Computed values

At the DD-r²SCANH level, scheelite-type SrMoO4 (I4_1/a, no. 88) shows a calculated electronic band gap of 6.44 eV.
At the PBEsol+DMFT level, ScCo2AlGa (Cmmm, no. 65) (m/n superlattice, m = 1, n = 1) shows a calculated electronic band gap of 0.00 eV.
According to HSE03, Ca6SiGeO2 (P4/mmm, no. 123) (m/n superlattice, m = 1, n = 1) (remark: doubtful: differences from other cells or methods may come from unequal k-meshes, smearings or other settings) has a calculated electronic band gap of 0.36 eV. Experimentally, Ca6SiGeO2 (alloy, Pnma) has a band gap of 0.84 eV (diffuse reflectance).
At the DFT (PBEsol) level, Fe3Co3Pt2 (P21/m) (2 + 2 superlattice) shows a calculated electronic band gap of 0.00 eV.
At the DFT (PBEsol) level, HfTiRhAu3 (P4mm, no. 99) (m/n superlattice, m = 1, n = 1) shows a calculated electronic band gap of 0.00 eV.
According to N12-SX, Rb2CuAuC4 (P4/mmm) (1 + 1 superlattice) has a calculated electronic band gap of 2.84 eV.
According to HSE06 hybrid DFT, Ir3SiGe (P2/m) (1 + 1 superlattice) has a calculated electronic band gap of 0.00 eV.
According to r2SCAN meta-GGA, CoPdB2 (Pmc21) (1 + 1 superlattice) has a calculated electronic band gap of 0.00 eV.
At the DFT-LDA level, IrSnS (P2_1/c, no. 14) shows a calculated electronic band gap of 0.63 eV.
According to GLLB-SC, SnSeS (P3m1, no. 156) (m/n superlattice, m = 2, n = 2) has a calculated electronic band gap of 1.66 eV. In experiments on SnSeS (alloy, P-3m1), the band gap is 1.59 eV (nanostructure, diffuse reflectance).
According to HSE06 hybrid DFT, CdPbZr6 (P4/mmm, no. 123) (m/n superlattice, m = 1, n = 1) has a calculated electronic band gap of 0.00 eV.
According to DFT-LDA, SrLiBiTe3 (P21/m) has a calculated electronic band gap of 1.04 eV.
At the HSE06 hybrid DFT level, ordered Nb2Se1.5S1.5 (Pm, no. 6) (m/n superlattice, m = 1, n = 1) shows a calculated electronic band gap of 0.00 eV.
At the LC-ωPBE level, MgGeSb2 (I-42d, no. 122) shows a calculated electronic band gap of 5.06 eV.
According to HSE12s, CaCoRuSiGe (P4mm, no. 99) (m/n superlattice, m = 1, n = 1) has a calculated electronic band gap of 0.00 eV.
At the TM level, Rh4Cu (I4/mmm) shows a calculated electronic band gap of 0.00 eV.